DFT results

r²SCAN+D3(BJ) predicts that BeCd4S5 (beryllium cadmium sulfide) (I-4) (external pressure of 2 GPa) (remark: without LO-TO splitting) has a top zone-centre optical mode of 522 cm-1.
DFT-r2SCAN gives CoNi3Mn2 (P2/m) (on the lattice of CoNi3Al2) (remark: without LO-TO splitting) a top zone-centre optical mode of 312 cm-1.
DFT-r2SCAN gives SrBaNI (P-3m1) (remark: without LO-TO splitting) a top zone-centre optical mode of 405 cm-1.
r²SCAN+D3(BJ) gives Al2Ge (aluminum germanide) (P63/mmc) (remark: without LO-TO splitting) a top zone-centre optical mode of 421 cm-1.
DFT-PBEsol gives Sc2Ni2Zn (Immm) (remark: without LO-TO splitting) a top zone-centre optical mode of 280 cm-1.
SevenNet-0 (machine-learned potential) predicts that CuHg2GaSe4 (I-4) (+0.75% shear strain between [110] and [001]) (remark: without LO-TO splitting) has a top zone-centre optical mode of 216 cm-1.
optB88-vdW gives ZrTiSe2Te2 (P3m1) (remark: without LO-TO splitting) a top zone-centre optical mode of 270 cm-1.
DFT-PBEsol predicts that YCu3P (yttrium copper phosphide) (P4mm) (remark: without LO-TO splitting) has a top zone-centre optical mode of 347 cm-1.
DFT-r2SCAN predicts that WC (Cmcm) (remark: without LO-TO splitting) has a top zone-centre optical mode of 589 cm-1.
DFT-HSE06 gives the Ta-Nb-Pd compound TaNbPd2 (P4mm) (cell parameters taken from TaVPd2) (remark: without LO-TO splitting) a top zone-centre optical mode of 256 cm-1.
DFT-PBEsol predicts that NaAg3ZrSe4 (sodium silver zirconium selenide) (P-43m) (remark: without LO-TO splitting) has a top zone-centre optical mode of 276 cm-1.
PET-MAD-S 1.6 (machine-learned potential) predicts that ZrSi2C3 (Pmm2) (remark: without LO-TO splitting) has a top zone-centre optical mode of 836 cm-1.
DFT-r2SCAN gives CuAlSTe (Cc) ((001) plane strained biaxially by +1%) (remark: without LO-TO splitting) a top zone-centre optical mode of 409 cm-1.
DFT-r2SCAN predicts that Al6BP7 (R3m) (remark: without LO-TO splitting) has a top zone-centre optical mode of 710 cm-1.
DFT-PBEsol predicts that scheelite-type yttrium orthovanadate (I41/a) (-1% axial strain in the [001] direction) (remark: without LO-TO splitting) has a top zone-centre optical mode of 833 cm-1. Measurements on unstrained YVO4 (I41/a) find a highest zone-centre phonon of 829 cm⁻¹ (Raman).
DFT-r2SCAN gives Rb2AuCuSe2 (rubidium gold copper selenide) (C2/m) (cell parameters taken from Rb2AuCuTe2) (remark: without LO-TO splitting) a top zone-centre optical mode of 297 cm-1.